Simulation summary

AlTa3N6 (space group P21/m) was studied in DFT (r2SCAN), where its E_form equals -1.09 eV per atom.
Within r2SCAN+rVV10, Pb2AsI (space group R-3m) is found to have an atomic volume of 32.6 A^3/atom.
Sr2Al6O11 (space group Pnnm) was studied in DFT (r2SCAN), where its atomic volume equals 11.8 A^3/atom. Measurements on it find a volume of 11.84 Å³/atom (diffraction).
CuCoScF7 (space group P21/c) was studied in r2SCAN+U, where its maximum local magnetic moment equals 2.64 μ_B, its magnetization equals 0.00 T and its energy of the lowest non-ferromagnetic order relative to the ferromagnetic state equals -18 meV per magnetic atom.
PrH3 (space group Pnnm) was studied in hybrid DFT (HSE06), where its HSE06 bulk modulus equals 79 GPa, its HSE06 shear modulus G equals 44 GPa and its Young's modulus calculated with HSE06 equals 112 GPa.
SrSb2O5 (space group P-1) was studied in the learned potential PET-MAD, at its own relaxed structure and not DFT's, where its volume after relaxation with a machine learning potential equals 15.37 A^3/atom, its MLIP formation energy (MLIP-relaxed structures) equals -1.965 eV per atom and its machine-learned force field energy above the hull of competing phases at MLFF-optimised geometries equals 78 meV atom⁻¹.
Within r2SCAN+U, Ti2RuIr2SiO12 (space group Cmmm) is found to have an atomic volume of 10.1 A^3/atom.
Within r2SCAN+U, Fe2O3 (space group Pmma) is found to have a theoretical density of 4.76 g/cm3 and an energy relative to the most stable decomposition products of 80 meV atom⁻¹. As measured, Fe2O3 (hexagonal, R-3c) has a density of 5.24 g/cm³.